Simulation summary

Within GFN1-xTB (tight binding), zincblende SiGe (F-43m) is found to have a HV (empirical estimate) of 5.918 GPa, a polycrystalline P-wave velocity of 5.967 km s⁻¹, an isotropic aggregate VS of 3.294 km s⁻¹ and a Debye temperature from elastic constants of 383.4 K.
Within GFN1-xTB (tight binding), diamond-cubic Ge is found to have a HV (empirical estimate) of 5.016 GPa, a polycrystalline P-wave velocity of 4.794 km s⁻¹, an isotropic aggregate VS of 2.592 km s⁻¹ and a Debye temperature from elastic constants of 297.0 K. Measurements on it find a Knoop hardness of 7.65 GPa, a longitudinal speed of sound of 5.32 km/s, a transverse speed of sound of 3.1 km/s (293 K) and a Debye temperature of 370 K (diamond).
Within DFT (r2SCAN), In4PN3 (P-43m) is found to have a HV (empirical estimate) of 6.772 GPa, a polycrystalline P-wave velocity of 5.287 km s⁻¹, an isotropic aggregate VS of 2.691 km s⁻¹ and a Debye temperature from elastic constants of 343.6 K.
Si-III was studied in SCC-DFTB (tight binding), where its HV (empirical estimate) equals 8.386 GPa, its polycrystalline P-wave velocity equals 8.327 km s⁻¹, its isotropic aggregate VS equals 4.696 km s⁻¹ and its Debye temperature from elastic constants equals 587.9 K. Experimentally, it has a Debye temperature of 517 K (polycrystal, calorimetric, low-temperature heat capacity). Experimentally, Si (Fd-3m) has a Knoop hardness of 1100 kgf/mm² (298 K) and a transverse speed of sound of 5.35 km/s (298 K, isotropic average from elastic moduli). Experimentally, Si (diamond structure, Fd-3m) has a longitudinal speed of sound of 8433 m/s.
Within SevenNet-l3i5 (machine-learned potential), zincblende GaP is found to have a HV (empirical estimate) of 5.790 GPa, a polycrystalline P-wave velocity of 5.556 km s⁻¹, an isotropic aggregate VS of 3.093 km s⁻¹ and a Debye temperature from elastic constants of 372.5 K. Experimentally, it has a Knoop hardness of 8.24 GPa, a longitudinal speed of sound of 6.32 km/s (298 K), a transverse speed of sound of 3.75 km/s and a Debye temperature of 456 K (zincblende).
InSb-I was studied in PET-OMAD-S (machine-learned potential), where its HV (empirical estimate) equals 3.540 GPa, its polycrystalline P-wave velocity equals 3.751 km s⁻¹, its isotropic aggregate VS equals 2.032 km s⁻¹ and its Debye temperature from elastic constants equals 207.2 K. In experiments on InSb (F-43m), the Knoop hardness is 2.2 GPa (sphalerite, 25 g load), the longitudinal speed of sound is 3.7 km/s, the transverse speed of sound is 1.91 km/s (293 K) and the Debye temperature is 202 K.
Within GFN1-xTB (tight binding), zincblende SiC is found to have a HV (empirical estimate) of 20.74 GPa, a polycrystalline P-wave velocity of 11.46 km s⁻¹, an isotropic aggregate VS of 6.819 km s⁻¹ and a Debye temperature from elastic constants of 1002 K. Experiment gives it a Vickers hardness of 2500 kgf/mm² (β, pressureless-sintered dense commercial ceramic), a longitudinal speed of sound of 11.2 km/s (cubic) and a Debye temperature of 1200 K (3C, 300 K). Experiment gives SiC (phase not stated) a transverse speed of sound of 7.6 km/s (macroscopically isotropic).
zincblende GaSb (F-43m) was studied in DFT (PBEsol), where its HV (empirical estimate) equals 4.586 GPa, its polycrystalline P-wave velocity equals 4.047 km s⁻¹, its isotropic aggregate VS equals 2.337 km s⁻¹ and its Debye temperature from elastic constants equals 252.6 K. When it is measured, the microindentation hardness is 4.48 GPa, the longitudinal speed of sound is 4.26 km/s (298 K), the transverse speed of sound is 2.52 km/s and the Debye temperature is 265 K (bulk value).
alpha-Sn was studied in DFT (PBE), where its HV (empirical estimate) equals 3.096 GPa, its polycrystalline P-wave velocity equals 3.433 km s⁻¹, its isotropic aggregate VS equals 1.956 km s⁻¹ and its Debye temperature from elastic constants equals 194.6 K. Measurements on it find a Debye temperature of 210 K (gray, calorimetric, low-temperature limit). Measurements on Sn (I41/amd) find a Vickers hardness of 0.0647 GPa (polycrystal, load 0.49 N, 298 K, Vickers microhardness), a longitudinal speed of sound of 3.32 km/s (293 K, isotropic solid) and a transverse speed of sound of 1.67 km/s (polycrystal, 295 K).
Within CHGNet 0.3.0 (machine-learned potential), zincblende GaAs is found to have a HV (empirical estimate) of 1.253 GPa, a polycrystalline P-wave velocity of 2.094 km s⁻¹, an isotropic aggregate VS of 1.281 km s⁻¹ and a Debye temperature from elastic constants of 146.5 K. Experimentally, it has a Knoop hardness of 750 kgf/mm², or 7.35 GPa (50 g load), a longitudinal speed of sound of 5.24 km/s, a transverse speed of sound of 3.35 km/s (single crystal, 300 K, piezoelectrically active shear mode) and a Debye temperature of 344 K (0 K).
Within PET-OMat-S (machine-learned potential), Ge5C3 (P-43m) is found to have a HV (empirical estimate) of 13.51 GPa, a polycrystalline P-wave velocity of 6.588 km s⁻¹, an isotropic aggregate VS of 3.986 km s⁻¹ and a Debye temperature from elastic constants of 535.3 K.
Within GFN1-xTB (tight binding), cubic InP (F-43m) is found to have a HV (empirical estimate) of 3.898 GPa, a polycrystalline P-wave velocity of 4.750 km s⁻¹, an isotropic aggregate VS of 2.385 km s⁻¹ and a Debye temperature from elastic constants of 266.5 K. Experimentally, it has a microindentation hardness of 4.1 GPa, a longitudinal speed of sound of 5.13 km/s (zincblende, 300 K), a transverse speed of sound of 3.1 km/s and a Debye temperature of 321 K (zincblende, 0 K).
Within optB88-vdW, In4Sb3P (P-43m) is found to have a HV (empirical estimate) of 3.009 GPa, a polycrystalline P-wave velocity of 3.614 km s⁻¹, an isotropic aggregate VS of 1.954 km s⁻¹ and a Debye temperature from elastic constants of 200.4 K.
Ga4SbAs3 (P-43m) was studied in PET-MAD-S 1.6 (machine-learned potential), where its HV (empirical estimate) equals 5.758 GPa, its polycrystalline P-wave velocity equals 4.539 km s⁻¹, its isotropic aggregate VS equals 2.672 km s⁻¹ and its Debye temperature from elastic constants equals 304.4 K.
Within MACE-MPA-0 (machine-learned potential), AlSb (Pa-3) is found to have a HV (empirical estimate) of 3.435 GPa, a polycrystalline P-wave velocity of 4.234 km s⁻¹, an isotropic aggregate VS of 2.262 km s⁻¹ and a Debye temperature from elastic constants of 248.4 K. Measurements on AlSb (F-43m) find a longitudinal speed of sound of 4.85 km/s (298 K), a transverse speed of sound of 2.84 km/s and a Debye temperature of 292 K (referred to 0 K). Measurements on AlSb (zinc blende, F-43m) find a microindentation hardness of 400 kgf/mm² (20 g load, PMT-3 microhardness tester).
In3GaN4 (P-43m) was studied in PET-OMat-S (machine-learned potential), where its HV (empirical estimate) equals 9.925 GPa, its polycrystalline P-wave velocity equals 5.743 km s⁻¹, its isotropic aggregate VS equals 3.169 km s⁻¹ and its Debye temperature from elastic constants equals 427.2 K.
Si3C5 (P-43m) was studied in GFN1-xTB (tight binding), where its HV (empirical estimate) equals 25.97 GPa, its polycrystalline P-wave velocity equals 12.46 km s⁻¹, its isotropic aggregate VS equals 7.444 km s⁻¹ and its Debye temperature from elastic constants equals 1152 K.
Sn5Ge3 (P-43m) was studied in DFT (PBEsol), where its HV (empirical estimate) equals 4.124 GPa, its polycrystalline P-wave velocity equals 3.911 km s⁻¹, its isotropic aggregate VS equals 2.212 km s⁻¹ and its Debye temperature from elastic constants equals 235.2 K.
Si3Ge5 (P-43m) was studied in GFN1-xTB (tight binding), where its HV (empirical estimate) equals 5.709 GPa, its polycrystalline P-wave velocity equals 5.601 km s⁻¹, its isotropic aggregate VS equals 3.088 km s⁻¹ and its Debye temperature from elastic constants equals 358.1 K.
InGa3As4 (P-43m) was studied in MACE-MPA-0 (machine-learned potential), where its HV (empirical estimate) equals 3.826 GPa, its polycrystalline P-wave velocity equals 4.198 km s⁻¹, its isotropic aggregate VS equals 2.224 km s⁻¹ and its Debye temperature from elastic constants equals 252.2 K.
Within MACE-MPA-0+D3(BJ) (machine-learned potential), zincblende AlAs is found to have a HV (empirical estimate) of 5.324 GPa, a polycrystalline P-wave velocity of 6.099 km s⁻¹, an isotropic aggregate VS of 3.080 km s⁻¹ and a Debye temperature from elastic constants of 362.7 K. As measured, AlAs (F-43m) has a Knoop hardness of 505 kgf/mm² (zincblende, 300 K), a longitudinal speed of sound of 5.7 km/s (approximate, derived from GaAs/AlAs superlattice line frequencies with elastic model, along growth axis, Raman folded acoustic phonons) and a Debye temperature of 416 K (single crystal).
Within PET-OMat-S+D3(BJ) (machine-learned potential), InAs (Pa-3) is found to have a HV (empirical estimate) of 3.755 GPa, a polycrystalline P-wave velocity of 3.778 km s⁻¹, an isotropic aggregate VS of 2.019 km s⁻¹ and a Debye temperature from elastic constants of 227.2 K. Experimentally, InAs (F-43m) has a longitudinal speed of sound of 4.2 km/s and a transverse speed of sound of 2.35 km/s. Experimentally, InAs (sphalerite, F-43m) has a Vickers hardness of 3.3 GPa and a Debye temperature of 249 K (0 K).
zincblende AlP was studied in GFN1-xTB (tight binding), where its HV (empirical estimate) equals 5.709 GPa, its polycrystalline P-wave velocity equals 7.300 km s⁻¹, its isotropic aggregate VS equals 4.110 km s⁻¹ and its Debye temperature from elastic constants equals 489.6 K. When AlP (F-43m) is measured, the microindentation hardness is 5.5 GPa and the Debye temperature is 687 K (300 K).
Within PET-MAD-S 1.6 (machine-learned potential), Si7C (P-43m) is found to have a HV (empirical estimate) of 10.09 GPa, a polycrystalline P-wave velocity of 8.816 km s⁻¹, an isotropic aggregate VS of 5.159 km s⁻¹ and a Debye temperature from elastic constants of 659.3 K.
Within PBE+D3(BJ), zincblende GaN (F-43m) is found to have a HV (empirical estimate) of 14.74 GPa, a polycrystalline P-wave velocity of 7.445 km s⁻¹, an isotropic aggregate VS of 4.098 km s⁻¹ and a Debye temperature from elastic constants of 594.7 K. Experimentally, GaN (F-43m) has a Knoop hardness of 1830 kgf/mm² (zincblende). Experimentally, GaN (P63mc) has a longitudinal speed of sound of 7.799 km/s (single crystal, average of measured single-crystal elastic constants) and a transverse speed of sound of 4.444 km/s (single crystal, average of measured single-crystal elastic constants). Experimentally, GaN (wurtzite, P63mc) has a Debye temperature of 600 K.
zincblende BP was studied in PET-OMat-S (machine-learned potential), where its HV (empirical estimate) equals 22.56 GPa, its polycrystalline P-wave velocity equals 10.89 km s⁻¹, its isotropic aggregate VS equals 7.111 km s⁻¹ and its Debye temperature from elastic constants equals 1021 K. In experiments on it, the Vickers hardness is 29 GPa (polycrystal, load 4 N, Vickers) and the Debye temperature is 982 K.
Within DFT-LDA, In4As3P (P-43m) is found to have a HV (empirical estimate) of 4.283 GPa, a polycrystalline P-wave velocity of 4.244 km s⁻¹, an isotropic aggregate VS of 2.259 km s⁻¹ and a Debye temperature from elastic constants of 251.4 K.
Within MACE-MPA-0+D3(BJ) (machine-learned potential), In3GaSb4 (P-43m) is found to have a HV (empirical estimate) of 2.835 GPa, a polycrystalline P-wave velocity of 3.578 km s⁻¹, an isotropic aggregate VS of 1.824 km s⁻¹ and a Debye temperature from elastic constants of 189.4 K.
GaAl3N4 (P-43m) was studied in PET-OMat-S (machine-learned potential), where its HV (empirical estimate) equals 18.04 GPa, its polycrystalline P-wave velocity equals 9.376 km s⁻¹, its isotropic aggregate VS equals 5.516 km s⁻¹ and its Debye temperature from elastic constants equals 820.2 K.